First-principles data

When rock-salt KCl (Fm3̄m, cubic) (structure relaxed with r2SCAN+rVV10) is calculated with AFQMC (remark: in a supercell of 8 atoms, carried to the infinite crystal by the RPA), the volume is 30.1 Å³ per atom. Measurements on it find a volume of 31.15 Å³/atom (diffraction). When hexagonal WB₄ (P6₃/mmc, hexagonal) is calculated with HSE06+D3, the volume is 8.0 Å³ per atom.